Computed values

With PBEsol, we obtain for Ca₂BN₂Cl (space group R3̄m) a formation energy per atom of -1.60 eV per atom.
With MACE-MPA-0 (machine-learned potential), we obtain for CsZn₄P₃ (space group P4/mmm) (+2.4% uniaxial strain along [001], other dimensions held) a strain energy of 1.513 meV atom⁻¹ and a σ_uniaxial (tensile > 0) of 0.903 GPa.
With MACE-MPA-0 (machine-learned potential), we obtain for Sr2AuO2I (space group R-3m) (remark: without LO-TO splitting) a highest Γ-point phonon frequency of 507 cm-1.
Calculations on chalcopyrite-type CuPN₂ (+0.8% uniaxial strain along [001]) with PBEsol (remark: without LO-TO splitting) yield a highest Γ-point phonon frequency of 974 cm-1.
With OFR2, we obtain for Ta₂NbSi (space group Ama2) (+1% biaxial strain in the (010) plane) a V/N of 16.5 A^3/atom.
Calculations on RbK₂Cu₃AsP (space group R3m) with PBEsol yield a bulk modulus K of 29 GPa.
Calculations on Mn2AlB2 MAB phase (space group Cmmm) (+2% biaxial strain in the (001) plane) with BEEF-vdW yield a V/N of 9.4 A^3/atom. Experiment gives unstrained Mn2AlB2 (Cmmm) a volume of 9.35 Å³/atom (diffraction).
Calculations on BaCO₃ (barium carbonate) (space group R3m) (+1% biaxial strain in the (0001) plane) with r2SCAN+rVV10 (remark: doubtful: it relaxed to a cell whose proportions differ from the given one's by over 8%) yield a calculated bandgap of 5.39 eV.